NbP [I41md], (110) surface, film 5.9 angstroms in thickness
functional: DFT (PBE)
γ_surf: 2.16 J m⁻²

hexagonal WSi2 [P6222]
functional: DFT (PBEsol)
theoretical E_LUMO − E_HOMO: 0.027 eV

CdPb4STe4 [R3m]
functional: DFT (PBEsol)
atomic volume: 30.3 Å³ per atom

Bi2ZnSe4, freestanding sheet
functional: DFT (PBEsol)
theoretical maximum gap around the Fermi energy: 0.751 eV
theoretical E_LUMO − E_HOMO: 0.751 eV

ordered W0.5Mo0.5N [Pmm2], Nb_W, sublattice concentration 1/8
functional: optB88-vdW
density of states within about 0.4 eV of the Fermi energy: 0.530 states/eV per atom

dhcp Co [P63/mmc], (10-10) surface, film 4.3 angstroms in thickness
functional: DFT (r2SCAN)
vacuum work function: 4.87 eV
experimental value: Co (hcp, P63/mmc): work function = 5 eV

SnS2 [I-42d], (110) surface, film 11.7 angstroms in thickness
functional: MS2
electron affinity: 4.77 eV
experimental value: SnS2 (P-3m1): electron affinity = 4.16 eV (single crystal, 300 K, slight surface contamination, possible band bending, XPS and IPES)

trigonal NbLiO3
functional: optB88-vdW
theoretical smallest valence-to-conduction band gap at the same k-point: 3.572 eV
experimental value: smallest direct gap = 3.8 eV (single crystal, optical absorption)

ordered Ga0.5Al0.5N [Cm], neutral Vac_Ga (site 3 of 3), 36 atoms per supercell
functional: HSE06@PBE
theoretical maximum gap around the Fermi energy: 2.147 eV
theoretical E_LUMO − E_HOMO: 0.630 eV
total magnetization of the cell: 3 μB
largest atomic spin magnetic moment: 0.232 μB

GeSi11 [Pmm2], neutral Vac_Si (site 3 of 7), supercell of 24 atoms, under silicon-rich conditions
functional: MACE-MPA-0 (machine-learned potential)
formation energy: 2.69 eV

GaTlTeSe [Ama2], P_Se (site 2 of 2), sublattice concentration 1/8
functional: DFT (PBEsol)
substitution energy: 1.67 eV

CuAu-type InMg, (110) surface, film 13.9 angstroms in thickness
functional: DFT (PBE)
density of states within about 0.2 eV of the Fermi energy: 0.482 states/eV per atom

HfZrN2 [P-6m2], (11-20) surface, 7.9 Å film
functional: DFT (PBE)
density of states within about 0.2 eV of the Fermi energy: 0.533 states/eV per atom

rocksalt MgO, (110) surface, film 10.5 angstroms in thickness
functional: DFT (PBE)
VBM depth below vacuum: 4.66 eV
experimental value: MgO (Fm-3m): ionisation energy = 6.7 eV (MIES)

MoTi [Cmmm], (010) surface, film 11.7 angstroms in thickness
functional: DFT-LDA
γ_surf: 2.52 J m⁻²

β-cristobalite SiO2 [I-42d]
functional: Tersoff (force field)
atomic volume: 15.9 Å³ per atom
experimental value: SiO2 (P3221): volume = 12.58 Å³/atom (298 K, diffraction)

NaCl-type BiSc, (001) surface, film 14.9 angstroms in thickness
functional: DFT (PBEsol)
vacuum work function: 4.22 eV

V2MgO6 [Amm2], neutral Va_O (3-fold site), 36 atoms per supercell
functional: DFT (PBEsol)
average outward breathing displacement of the defect's nearest neighbours: 0.410 Å
greatest distance moved by any host atom: 1.292 Å

Zn3CdSO3 [Pm], Ag_Cd, ε_biaxial = +1.5%, strain plane (001) in the ordered-cell basis, doping level 1/4
functional: r²SCAN+D4
theoretical maximum gap around the Fermi energy: 0.410 eV
theoretical E_LUMO − E_HOMO: 0.276 eV

δ-MoN [P63mc], neutral Vac_Mo (site 2 of 2), 32 atoms per supercell
functional: DFT (PBE)
density of states within about 0.4 eV of the Fermi energy: 0.448 states/eV per atom

rock-salt VC [Fm-3m], Sc substituting for V, 1 in 16
functional: DFT-LDA
remark: doubtful: it includes the strain energy of another functional's geometry
substitution energy: 0.21 eV

In4NP3 [R3m], (11-20) surface, 10.2 Å film
functional: DFT (PBE)
theoretical smallest valence-to-conduction band gap at the same k-point: 0.601 eV

Ti [Cmmm], Hf_Ti (14-fold site), 2.78% Hf doping, +3% biaxial strain in the (10-10) plane
functional: r²SCAN+D3(BJ)
density of states within about 0.4 eV of the Fermi energy: 1.012 states/eV per atom

LaB6 [Pm-3m], Al_B, sublattice concentration 1/24
functional: r²SCAN+rVV10
remark: doubtful: it includes the strain energy of another functional's geometry
substitution energy: 3.83 eV